DFT results

With PBE+D3(BJ), we obtain for AlB$_{3}$P$_{4}$ in Imm2 (remark: doubtful) a density of states within about 0.2 eV of the Fermi level of 0.049 states/eV per atom. With LDA, we obtain for 1T-TiTe$_{2}$ (at 2 GPa) a density of states within about 0.2 eV of the Fermi level of 0.481 states/eV per atom and a mean Fermi velocity of 4.719 10⁵ m/s. Calculations on PbNbO3 in Pm-3m with PBE yield a volume of 13.6 Å³/atom. With LDA, we obtain for WMo2 in P-3m1 (-2.4% uniaxial strain along [0001]) a density of states within about 0.2 eV of the Fermi level of 0.546 states/eV per atom and a mean Fermi velocity of 7.660 10⁵ m/s. Calculations on Sn$_{3}$SiC$_{4}$ in P$\bar{4}$3m (chemically ordered, P$\bar{4}$2m) with PBE yield an energy relative to the P-43m order of 0.000 meV/atom. Calculations on GaAgO2 in P63/mmc (on the lattice of ScAgO2) with LDA yield a calculated band gap of 0.16 eV. In experiments on unstrained GaAgO2 (α, delafossite, R-3m), the band gap is 2.38 eV. Calculations on Zn$_{2}$InGaO$_{5}$ in P6$_{3}$/mmc (+3% (0001) biaxial strain) with SevenNet-l3i5 (machine-learned potential) yield an energy relative to the unstrained cell of 14.71 meV/atom and a mean in-plane stress, positive in tension of 6.043 GPa. With PBEsol, we obtain for Ti7TaSiC3 in Cm (+3% shear strain between [001] and [010]) a density of states within about 0.4 eV of the Fermi level of 0.682 states/eV per atom, an energy relative to the unstrained cell of 0.510 meV/atom and a shear stress of 0.381 GPa. With PBE, we obtain for Mo$_{6}$PtAl in Pm$\bar{3}$ (remark: doubtful: it includes the strain energy of another functional's geometry) a formation energy of -0.18 eV/atom. With AM05, we obtain for wurtzite ZnSe in P6$_{3}$mc a calculated band gap of 1.37 eV. In the lab, it shows a band gap of 2.8 eV (wurtzite). With revPBE, we obtain for Li$_{7}$Pb$_{2}$ in Cmmm (under uniaxial strain of +1.5% in the [100] direction) a density of states within about 0.4 eV of the Fermi level of 0.204 states/eV per atom. Calculations on GeSi$_{2}$N$_{4}$ in Pm (under uniaxial strain of -3% in the [001] direction) with PBE yield an electron effective mass of 0.40 m_e. With PBE, we obtain for MgZn$_{5}$O$_{6}$ in P3m1 (+2% biaxial (0001) strain at constant perpendicular cell length) an energy relative to the unstrained cell of 8.405 meV/atom and a mean in-plane stress, positive in tension of 5.400 GPa. With RPBE, we obtain for ScIn$_{3}$O$_{6}$ in R3 (remark: doubtful: it includes the strain energy of another functional's geometry) a formation energy of -1.82 eV/atom. With PW91, we obtain for Ca$_{2}$NH in P$\bar{3}$m1 a volume of 16.4 Å³/atom. In experiments on Ca2NH (Fd-3m), the volume is 16.28 Å³/atom (293 K, diffraction). Calculations on KSrCO$_{3}$F in P$\bar{6}$m2 (keeping the KCaCO$_{3}$F lattice) with r2SCAN yield a mean distance to the nearest neighbour of 1.772 Å and a mean distance from the Sr site to its 2 nearest neighbours of 2.234 Å. Calculations on Bi in P4/nmm (at 2 GPa) with optB88-vdW yield a volume of 33.6 Å³/atom. As measured, Bi (R-3m) at ambient pressure has a volume of 35.38 Å³/atom (diffraction). With r2SCAN, we obtain for cubic Ba2BiTaO6 in Fm-3m a hole mass (harmonic mean over directions) of 0.359 m_e. Calculations on HfTi2SiO8 in Pm with vdW-DF2 yield a formation energy of -3.33 eV/atom. With PET-OMat-S+D3(BJ) (machine-learned potential), we obtain for Mg$_{2}$SnSiN$_{4}$ in I$\bar{4}$ (+4.5% (001) biaxial strain) a volume of 12.4 Å³/atom. Calculations on Na$_{2}$Cd$_{3}$S$_{4}$ in P$\bar{4}$3m with HSE06@PBE yield a calculated band gap of 2.35 eV. With PBE, we obtain for TiWN in P3m1 (+3% uniaxial strain along [0001]) a density of states within about 0.2 eV of the Fermi level of 0.480 states/eV per atom, a mean Fermi velocity of 4.971 10⁵ m/s, an energy relative to the unstrained cell of 10.92 meV/atom and a uniaxial stress, positive in tension of 9.072 GPa. With PBE, we obtain for BaPbRu$_{2}$O$_{6}$ in P4/nbm (remark: doubtful: it includes the strain energy of another functional's geometry) an energy relative to the I-42m order of 6.118 meV/atom. Calculations on Lu$_{4}$ScGaAl$_{2}$O$_{12}$ in R3 (under uniaxial strain of +2.4% in the [1$\bar{1}$00] direction) with BLYP (remark: doubtful: it includes the strain energy of another functional's geometry) yield an energy relative to the unstrained cell of -0.225 meV/atom. With HSE06@PBE, we obtain for GaAlAsSb in P3m1 a calculated band gap of 0.74 eV. With LAK, we obtain for TaNb$_{3}$C$_{2}$N$_{2}$ in Pm a density of states within about 0.2 eV of the Fermi level of 0.514 states/eV per atom. With HSE06@PBE, we obtain for CdZnSSe in P3m1 (uniaxial [0001] strain of -3.6%, laterally clamped) a calculated smallest direct gap of 2.513 eV. Experimentally, Cd0.5Zn0.5S0.5Se0.5 (wurtzite, P63mc) has a band gap of 2.43 eV (film, 300 K, optical transmission). Calculations on TaNbO5 in Pm (+1.6% biaxial strain in the (001) plane) with PBEsol yield a volume of 14.1 Å³/atom. Calculations on wurtzite InN in P63mc with PET-OMat-S+D3(BJ) (machine-learned potential) yield a lowest optical phonon at the zone centre (negative if imaginary) of 88.55 cm⁻¹. With optB88-vdW, we obtain for InGaO$_{3}$ in R3c a volume of 11.5 Å³/atom. Experimentally, InGaO3 (P63/mmc) has a volume of 11.42 Å³/atom (diffraction). Calculations on MoReTe$_{4}$ in Cm with r2SCAN+rVV10 (remark: doubtful: it includes the strain energy of another functional's geometry) yield a formation energy of -0.08 eV/atom. With MACE-MPA-0 (machine-learned potential), we obtain for WSO$_{6}$ in P4/mmm an elastic constant C44 of 79.89 GPa, a Poisson's ratio (Hill average) of 0.232, a longitudinal speed of sound in a polycrystal of 8.286 km/s, a transverse speed of sound in a polycrystal of 4.896 km/s and an elastic Debye temperature of 701.5 K.